First-principles data

HSE predicts that orthorhombic AlAgSe$_2$ (P2$_1$2$_1$2$_1$) has a theoretical band gap of 2.58 eV. In the lab, AlAgSe2 (I-42d) shows a band gap of 2.55 eV.